Simulation summary

Formula; Space group; Case; Theory; Volume [Å³ per atom]; measured
tetragonal HgCu₂SiS₄; I4̄; -; DFT (PBE); 19.9; -
trigonal AlGa₃N₂P₂; P3m1; ε_biax = +2% in the (112̄0) plane; DFT (PBEsol); 15.8; -
monoclinic SnGeSi₂O₈; C2; ε_biax = -1.5% in the (001) plane; rigid-ion Morse (force field); 18.6; -
YNbO4; Cmmm; at 7.5 GPa; DFT-LDA; 12.3; YNbO4 (C2/c) at ambient pressure: volume = 12.36 Å³/atom (diffraction)
bcc Mg; -; -; DFT (PBEsol); 22.4; Mg (P63/mmc): volume = 23.24 Å³/atom (diffraction)
monoclinic Sb₃Ga₃P₂As₄; Cm; -; DFT (PBEsol); 23.4; -
monoclinic Ta₆CN₅; P2/m; -; DFT (PBEsol); 10.6; -
tetragonal Al₄Ni₂PtCo; I4/mmm; -; EAM (force field); 13.5; -
hexagonal NbSiC₂; P6₃mc; at p = 10 GPa; DFT (PBEsol); 11.6; -
rhombohedral ordered Sn₀.₅Ge₀.₅Se; R3̄m; ε_biax = -1% in the (0001) plane; r2SCAN meta-GGA; 24.4; -
tetragonal PbTiBa₂O₆; P4/mmm; at p = 5 GPa; DFT (PBE); 14.1; -
bcc Mo; -; -; DFT (PBEsol); 15.3; volume = 15.58 Å³/atom (diffraction)
hexagonal BN; -; under uniaxial strain of +1.5% in the [11̄00] direction; rev-vdW-DF2; 9.0; unstrained BN (P63/mmc): volume = 9.04 Å³/atom (diffraction)
trigonal Mo₃WS₄Se₄; P3m1; under uniaxial strain of +1.5% in the [112̄0] direction; PET-MAD-S 1.6+D3(BJ) (machine-learned potential); 19.4; -
monoclinic NiIr₂HfSi₄; Pm; -; DFT (PBE); 14.8; -
tetragonal ordered CuGa₁.₅Al₁.₅; P4̄m2; -; DFT (PBEsol); 15.0; -
rock-salt LiCl; Fm-3m; +1% biaxial strain in the (001) plane; PBE+D3(BJ); 16.2; unstrained LiCl (Fm-3m): volume = 17.00 Å³/atom (diffraction)
cubic PdSe₂; -; -; DFT (PBEsol); 19.4; PdSe2 (Pbca): volume = 21.20 Å³/atom (diffraction)
CsCl-type SiRu; -; -; TPSS; 12.5; -
ε-CoSi; -; ε_biax = +1% in the (001) plane; AM05; 10.7; -
Ru2MoNi; P2/m; -; WC; 13.4; -
rhombohedral AgCoMn₂Sb₂; R3m; under uniaxial strain of -3% in the [112̄0] direction; DFT (PBE); 19.0; -
Pb2Sn2S3Se; Cm; -; DFT (PBEsol); 25.2; -
rhombohedral FeNaO₂; R3̄m; under uniaxial strain of +0.8% in the [0001] direction; CHGNet 0.3.0 (machine-learned potential); 11.1; unstrained FeNaO2 (Pna21): volume = 13.60 Å³/atom (diffraction)